Calculated properties

cubic perovskite CsGeBr3 (310), outermost layer half a layer of CsGeBr, subsurface 2 Br, from the bulk band edges by r²SCAN+rVV10 → ionisation energy 4.07 eV
Al2S3 (I41/amd), (112) surface, ending in half a plane of AlS2 over AlS2 and S, from the bulk band edges by hybrid DFT (HSE06) → ionisation energy 6.88 eV
scheelite ScVO4 (112), outermost layer O, subsurface 2 O, from the bulk band edges by DFT (r2SCAN) → ionisation energy 7.91 eV
barium cobalt vanadium oxide BaCo2V2O8 (I41/acd), (101) surface plane, outermost layer O (out of CoO2), subsurface CoO (out of CoO2) and O, from the bulk band edges by r²SCAN+U → ionisation energy 6.35 eV
gadolinium oxide GdO2 (C2/m), (110) surface plane, outermost layer O, subsurface Gd, from the bulk band edges by hybrid DFT (HSE06) → ionisation energy 5.57 eV
strontium hafnium oxide Sr4HfO6 (R-3c), (10-11) surface plane, outermost layer O, subsurface 2 Sr, from the bulk band edges by hybrid DFT (HSE06) → ionisation energy 4.49 eV
ordered Hg0.25Zn0.75Te (100) (Pmn21), outermost layer HgZnTe2, subsurface Te, from the bulk band edges by hybrid DFT (HSE06) → ionisation energy 5.41 eV
Ca6Te5Se (C2/m), (10-1) surface, ending in Ca over Ca4Te5Se, from the bulk band edges by r²SCAN+rVV10 → ionisation energy 4.74 eV
Fe-Al compound FeAl3 (P42/mnm), (101) surface plane, outermost layer half a layer of Al, subsurface Fe, from the bulk band edges by DFT (r2SCAN) → ionisation energy 4.61 eV
gold rhodium sulfide AuRhS2 (R-3m), (01-15) surface plane, outermost layer half a layer of Au, subsurface S, from the bulk band edges by DFT (r2SCAN) → ionisation energy 5.73 eV
C16H6O8Zn2 (001) (C2/c), outermost layer 2 H, subsurface Zn, from the bulk band edges by r²SCAN+rVV10 → ionisation energy 6.86 eV
monoclinic CsSnCl3 (001) (P21/c), outermost layer Cl, subsurface Sn, from the bulk band edges by r²SCAN+rVV10 → ionisation energy 6.28 eV [experiment: CsSnCl3 (Pm-3m): ionisation energy = 6.44 eV (film, UPS aligned with DFT DOS)]